ordered Ba0.5Sr0.5Mo0.5W0.5O4 in I-4m2 was studied in DFT (r2SCAN) (remark: doubtful), where its direction-averaged hole mass m_h (harmonic mean) equals 2.580 m_0.

BeZnGe2As4 in I-42m was studied in hybrid DFT (HSE06), where its conduction-band effective mass equals 0.13 m_0.

Within PBEsol+D3(BJ)-ATM, MgGa2Se4 in P-42m is found to have a static dielectric constant κ of 10.

TaAu in Cmcm was studied in TM, where its V/N equals 17 A^3/atom.

Within DFT (PBEsol), ZrScY in I4mm is found to have a ⟨ρλ⟩ (orientational average) of 11.77 10⁻¹⁶ Ω m², a product of resistivity and electron mean free path in the ab plane of 10.31 10⁻¹⁶ Ω m², an out-of-plane (c-axis) ρλ product of 16.41 10⁻¹⁶ Ω m², a polycrystalline Poisson's ratio ν (Hill average) of 0.292, an isotropic aggregate V_P of 4.390 km s⁻¹ and a shear sound speed (polycrystalline) of 2.381 km s⁻¹.

ordered Hg0.8Zn0.2Se0.4Te0.6 in Imm2 (under +1.5% shear between [001] and [010]) was studied in PET-OMAD-S (machine-learned potential), where its strain energy E_s equals 0.457 meV/atom and its τ equals 0.317 GPa.

Within PET-OMat-S (machine-learned potential), HfSeH2 in I4mm is found to have an incompressibility of 86 GPa.

PbAuCsTe2 in Cmme was studied in vdW-DF3-opt2, where its formation energy equals -0.5 eV/atom.

Al3Cu2Sr in P6/mmm was studied in AM05, where its V/N equals 18 A^3/atom.

Within SCAN+rVV10, Zn3CoN in P4/mmm is found to have a formation energy of 0.3 eV/atom.

Within DFT-LDA, Al4Hf3B2 in R32 is found to have a formation energy of -0.3 eV/atom.

Al5In in Pmmm was studied in hybrid DFT (HSE06), where its formation energy equals 0.1 eV/atom.

Within DFT (PBEsol), Al5P2As2Bi in R3m (biaxial ε_∥ = -0.5%, (0001) plane) is found to have a lowest optical-branch frequency at the BZ center (negative for an imaginary mode) of 32.24 cm^-1.

Within OFR2, Ga3InNAs3 in Pm is found to have a V/N of 20 A^3/atom.

SnThK2S4 in P2/m was studied in r²SCAN+D3(BJ)-ATM, where its conduction-band effective mass equals 0.93 m_0.

Al4PAs2Sb in P-4m2 was studied in DFT (r2SCAN) (remark: doubtful), where its lowest optical-branch frequency at the BZ center (negative for an imaginary mode) equals 72.40 cm^-1.

Within hybrid DFT (HSE06), Nb2AuC in R-3m (+0.5% biaxial strain in the (10-10) plane) is found to have a V/N of 15 A^3/atom.

Within DFT (r2SCAN), Al3Co2Cu in P4/mmm (lattice fixed to that of AgCo2Al3) is found to have an average nearest-neighbor distance of 2.530 Å and an average nearest-neighbor distance at the 12-coordinate Cu site of 2.757 Å.

YAg2Si2 in Fmmm was studied in BEEF-vdW, where its D(E) averaged from about 0.4 eV below to about 0.4 eV above E_F equals 0.237 states/eV per atom.

PdPt5Si3 in Amm2 was studied in DFT (PBEsol), where its incompressibility equals 230 GPa.

Within r²SCAN+D3(BJ), VCa2I6 in P-31m (remark: doubtful) is found to have a conduction-band effective mass of 2.57 m_0.

Within DFT (r2SCAN), YSbO4 in P2_1/c (remark: without LO-TO splitting) is found to have a highest-frequency Γ mode without LO–TO splitting of 755 cm^-1.

Sn4SiGe3 in Cm (+1% uniaxial strain along [001]) was studied in DFT (r2SCAN), where its longest Sn bond length in the first coordination shell equals 2.848 Å and its strain averaged over the two transverse directions equals -0.201 %.

BaSr3SbBr5 in Imm2 was studied in DFT (PBEsol), where its incompressibility equals 24 GPa.

Sn2CaSb in P4/mmm was studied in DFT (r2SCAN), where its lowest optical-branch frequency at the BZ center (negative for an imaginary mode) equals 30.75 cm^-1.

Within optB88-vdW, In2Al4P5Bi in P3m1 is found to have a D(E) averaged from about 0.4 eV below to about 0.4 eV above E_F of 0.064 states/eV per atom.

Within hybrid DFT (HSE06), Hf2N2Se in P63/mmc (-0.75% biaxial strain in the (0001) plane) is found to have a calculated direct band gap of 2.903 eV, a strain energy E_s of 1.968 meV/atom and a mean in-plane stress (negative in compression) of -2.852 GPa.

AlTiSi in P-62m was studied in PET-OMAD-S (machine-learned potential), where its lowest optical-branch frequency at the BZ center (negative for an imaginary mode) equals 181.0 cm^-1.

Ti2Mo2Se5Te3 in P3m1 (+3% biaxial strain in the (0001) plane) was studied in rVV10 (remark: without LO-TO splitting), where its highest-frequency Γ mode without LO–TO splitting equals 292 cm^-1.

Experimentally, LiGaSe2 (Pna21) has a volume of 22.98 Å³/atom (diffraction). Within HISS, lithium gallium selenide in P-4m2 is found to have a V/N of 23 A^3/atom.

Within TM, CdGa2Te4 in R-3m (on the lattice of MgGa2Te4) is found to have a D(E) averaged from about 0.2 eV below to about 0.2 eV above E_F of 0.136 states/eV per atom.

ordered TiS1.5Te0.5 in Pmn2_1 was studied in rVV10, where its density ρ equals 3.920 g/cm³, its average nearest-neighbor distance equals 2.492 Å, its a-axis lattice constant equals 3.466 Å, its unit-cell parameter b equals 6.123 Å, its cell parameter along the c axis equals 12.76 Å and its average nearest-neighbor distance at the 6-coordinate Ti site equals 2.536 Å.